Calculated properties

| compound | space group | theory | phonon-limited resistivity at 300 K [μΩ cm] | measured |
|---|---|---|---|---|
| trigonal ordered K2.5Li2.5Sb | P-3m1, #164 | DFT-r2SCAN | 12.4 | - |
| trigonal CuInPtSn | P3m1, #156 | DFT-PBEsol | 9.7 | - |
| cubic Cd4Ni | Im-3m, #229 | DFT-r2SCAN | 22.8 | - |
| tetragonal AsCoPd | P4/nmm, #129 | DFT-PBEsol | 21.2 | - |
| cubic GeNbTc2 | Fm-3m, #225 | DFT-r2SCAN | 13.2 | - |
| hexagonal Al9BaCo2 | P6/mmm, #191 | DFT-PBEsol | 15.6 | resistivity = 16 μΩ cm (hexagonal BaFe2Al9 type, single crystal, along c, 300 K, four-probe resistance) |
| Cr3Si-type Nb3Sb | - | DFT-r2SCAN | 75.2 | resistivity = 72 μΩ cm (single crystal, 300 K, four-probe ac) |
| RbZn2Sb2 | I4/mmm | DFT-PBEsol | 37.3 | - |
| tetragonal CoGeLi | P4/nmm, #129 | DFT-PBEsol | 19.8 | - |
| monoclinic As2CsPd2 | C2/m, #12 | DFT-r2SCAN | 52.3 | - |
| tetragonal LaSe2Sr | P4/nmm, #129 | DFT-PBEsol | 40.8 | - |
| tetragonal GaNSr | P4/nmm, #129 | DFT-PBEsol | 28.9 | - |
| full-Heusler Pd2ScSn | - | DFT-r2SCAN | 47.5 | resistivity = 86.38 μΩ cm (polycrystal, 300 K, ac van der Pauw four-probe) |
| BaZn5 | Cmcm | DFT-r2SCAN | 33.0 | - |
| tetragonal CoIn5Yb | P4/mmm, #123 | DFT-PBEsol | 12.9 | - |
| Heusler Au2InLu | - | DFT-r2SCAN | 17.5 | - |